Within DFT-LDA, Zn₆WO₈ (Fm3̄m, #225) (at 8 GPa) is found to have a volume of 10 Å³ per atom.
MgZnO₂ (P4̄m2, #115) (+2.4% biaxial strain in the (100) plane) was studied in GGA-PBE, where its lowest optical phonon at the zone centre (negative if imaginary) equals 174.8 cm⁻¹.
PdTeSe (C2/m, #12) was studied in PET-OMat-S (machine-learned potential), where its volume equals 23 Å³ per atom.
Within MACE-MPA-0 (machine-learned potential), In₄Ga₂PAs₅ (P3m1, #156) is found to have a volume of 27 Å³ per atom.
InAsS₂ (P6̄m2, #187) was studied in GGA-PBEsol, where its density equals 4.827 g/cm³, its mean distance to the nearest neighbour equals 2.583 Å, its lattice constant a equals 3.429 Å, its lattice constant c equals 8.577 Å and its mean distance from the As site to its 6 nearest neighbours equals 2.551 Å.
Within PBE+D3(BJ), WMoS2Se2 (P3m1) (at 2 GPa) is found to have a volume of 18 Å³ per atom.
Ti₂CCl₂ MXene was studied in rVV10, where its formation energy equals -1.5 eV per atom.
L10 NiFe (P4/mmm) was studied in GGA-PBEsol, where its bulk modulus equals 206 GPa.
Within GGA-PBEsol, Sc2AlBiO6 (R3) (+1% biaxial strain in the (0001) plane) is found to have an energy relative to the unstrained cell of 2.518 meV/atom and a mean in-plane stress, positive in tension of 3.632 GPa.
Within r²SCAN, Sn₂GeSi₃N₈ (Pm, #6) (+1.2% uniaxial strain along [001]) (remark: doubtful) is found to have a hole mass (harmonic mean over directions) of 2.842 m_e.
Cd₂Mg₂ZnTe₅ (R3m, #160) was studied in r²SCAN, where its mean electron effective mass equals 0.14 electron masses.
Within GGA-PBEsol, VTaNb₂N₄ (P3m1, #156) (P3m1 order with 9% unlike pairs) is found to have a volume of 10 Å³ per atom.
Measurements on HfSi (Pnma) find a volume of 16.97 Å³/atom (diffraction). HfSi (Cmmm, #65) was studied in WC, where its volume equals 17 Å³ per atom.
PdZnP4 (Pc) (-1% uniaxial strain along [001]) was studied in HSE06@PBE, where its calculated smallest direct gap equals 1.399 eV.
Within MACE-MPA-0+D3(BJ) (machine-learned potential), TiNiGe half-Heusler is found to have a longitudinal speed of sound in a polycrystal of 5.981 km/s, a transverse speed of sound in a polycrystal of 3.221 km/s and an elastic Debye temperature of 438.1 K.
Within r²SCAN+rVV10, Al3PAsSb (Imm2) is found to have a hole mass (harmonic mean over directions) of 0.273 m_e.